DFT results

Crystal  Space group  System  Functional  Remark  Result  experiment
MnCaSrSe3  Cmcm  -  optPBE-vdW  not the ground state  largest spin moment on one atom 4.116 μB  -
GaSc6YN8  Pmm2  neutral missing scandium atom (site 3 of 6), supercell size: 32 atoms, reference: pure elements  r²SCAN+D3(BJ)  doubtful: it includes the strain energy of another functional's geometry  formation energy 9.86 eV  -
GaNi7As2(100) slab  I4/mmm  3.6 Å thick  r²SCAN  doubtful: the cells may differ in a second way, such as a distortion that only some of them made, so their differences needn't come from the stated change  surface energy 1.68 J/m²  -
ZnCd2Se3  -  (110) film, thickness ≈ 8 Å, indexed as {21-30} in the underlying hexagonal cell, Te substituted for the outermost Se  PBEsol  -  electron affinity 4.02 eV  -
MoWNb(110) slab  C2/m  7.8 Å thick  HSE06  -  calculated band gap 0.00 eV  -
HfCs2Cl4Br2(100) slab  C2/m  19.1 Å thick  HSE06  -  mean distance to the nearest neighbour 2.762 Å; distance between the film's outermost nuclei 17.42 Å; shortest distance between two atoms 2.446 Å  -
Rb2CuAuIBr5  Fmm2  -  TPSS  doubtful: it includes the strain energy of another functional's geometry  formation energy -0.90 eV per atom  -
Ru3VTe6  R-3  -  PBEsol  -  elastic Debye temperature 297.6 K  -
CaCs2Cl2I2  I4/mmm  tellurium at the iodine position, on 1 of 10 sublattice sites  r²SCAN+D3(BJ)  -  net spin moment of the cell 1 μB; largest spin moment on one atom 0.657 μB  -
rhombohedral TaBiBa2O6  -  gallium at the tantalum position, on 1 of 4 sublattice sites  HSE06  -  calculated widest gap near the Fermi level 1.452 eV; calculated gap between filled and empty levels 0.673 eV  TaBiBa2O6 (R-3): band gap 3.2 eV (film, 40 nm, optical absorption)
PdYAs(11-20) slab  P63mc  6.4 Å thick  TASK  -  electron affinity 3.33 eV  -
BiSc6O12  R-3  neutral missing oxygen atom (4-fold site), supercell size: 38 atoms, reference: pure elements  PBEsol  -  formation energy -0.43 eV  -
Sc6Si2C(111) slab  Fm-3m  10.0 Å thick  PBEsol  -  calculated band gap 0.00 eV  -
MgHgTe2  I-42d  (110) surface, 9.1 Å film  LDA  -  ionization energy 5.56 eV  -
RhSrO6At  P312  -  HSE06  -  calculated smallest direct gap 2.193 eV  -
NaCl-type InTe  -  -  HISS  -  density of states within about 0.4 eV of the Fermi level 0.379 states/eV per atom  -
SnZn3Pb4Se4Te4  C2/m  -  r²SCAN  -  formation energy -0.40 eV per atom  -
ZnPt4Sc5  P4/mmm  palladium at the platinum position (next to 5 Pt, 8 Sc and 1 Zn), on 1 of 16 sublattice sites  r²SCAN  -  substitution energy 0.74 eV  -
KInTe2  I4/mcm  neutral K vacancy, 32-atom cell  PBEsol  doubtful  net spin moment of the cell 0.981 μB  -
ordered Sc2AsSe0.5S0.5  P2/m  chlorine at the sulfur position, on 1 of 4 sublattice sites  r²SCAN  -  substitution energy 1.25 eV  -
beta-B3Si  -  vanadium at the silicon position (site 1 of 2), on 1 of 8 sublattice sites  r²SCAN+rVV10  -  substitution energy 2.43 eV  -
ordered W0.5Mo0.5S1.5Se0.5  P2/m  sheet, thickness of 2 layers  LDA  doubtful  electron effective mass 0.58 electron masses  -
ordered In0.875Ga0.125As0.75Sb0.25  Pm  mercury at the indium position (site 6 of 7), on 1 of 14 sublattice sites  r²SCAN  -  lattice constant a 10.71 Å; lattice constant b 4.308 Å; lattice constant c 10.72 Å; mean distance from the doped site to its 4 nearest neighbours 2.661 Å; change in volume per atom -0.418 %  -
In2Te(100) slab  Cmcm  8.7 Å thick  SCAN+rVV10  doubtful  work function 4.28 eV  -
Y2RhNiAl  Imm2  (100) surface, 6.2 Å film  r²SCAN+rVV10  -  density of states within about 0.2 eV of the Fermi level 0.648 states/eV per atom  -
La3Pt2Ge2  Immm  -  PBEsol  -  volume 24.5 Å³ per atom  -
Ag2GeSbS4  Pmn21  arsenic at the sulfur position (site 2 of 3), on 1 of 16 sublattice sites  HSE06  doubtful: the cells may differ in a second way, such as a distortion that only some of them made, so their differences needn't come from the stated change  substitution energy 0.17 eV  -
Pd10ScLaGe4  C2/m  -  r²SCAN  -  volume 17.1 Å³ per atom  -
Zr3GeO8  I-42m  lithium at the germanium position, on 1 of 4 sublattice sites  GAM  doubtful: it includes the strain energy of another functional's geometry  substitution energy 6.46 eV  -
BiAgCuO4  P-1  -  r²SCAN  -  density of states within about 0.4 eV of the Fermi level 0.254 states/eV per atom; spin polarisation near the Fermi level 33.62 %; largest spin moment on one atom 0.540 μB  -
Rh3Sn4  R-3m  -  PBEsol  -  density of states within about 0.4 eV of the Fermi level 0.459 states/eV per atom  -
GaAgBaGe2(100) slab  I-4m2  6.9 Å thick  LDA  -  surface energy 0.88 J/m²  -